Computed values

formula  space group  system  method  cell volume per atom [Å³/atom]  measured
ordered Al₄.₅In₁.₅N  P-3m1  -  r2SCAN meta-GGA  17.3  -
MgHg₆Te₇  R3m  -  DFT (PBEsol)  34.4  -
C₈H₆N₂O₂Se₄  P-1  -0.8% biaxial strain in the (100) plane  rVV10  13.0  -
Cu2Sc3AlO8  R-3m  -  SevenNet-l3i5 (machine-learned potential)  11.5  -
NbW₆Al  R-3m  -  r2SCAN meta-GGA  16.0  -
Y5SiS4  I4/m  -  HISS  21.8  -
ordered Ge₀.₂₅Si₀.₇₅O₂  P2/m  -  r2SCAN meta-GGA  8.2  -
CsCl-type FeAl  -  -  MACE-MPA-0 (machine-learned potential)  11.7  volume 12.32 Å³/atom (diffraction)
Ir₂InB  Cmcm  -0.5% uniaxial strain along [010]  PET-OMat-S (machine-learned potential)  14.0  -
Mo₃Se₄Te₂  P3m1  at 3 GPa  rev-vdW-DF2  21.4  -
ordered Mg₀.₅Zn₀.₅Te  Pmn2₁  +2% uniaxial strain along [100]  PET-MAD-S 1.6+D3(BJ) (machine-learned potential)  30.6  -
BiNbO4  C2/c  +1.5% biaxial strain in the (010) plane  r2SCAN meta-GGA  13.4  unstrained BiNbO4 (P-1): volume 13.55 Å³/atom (diffraction)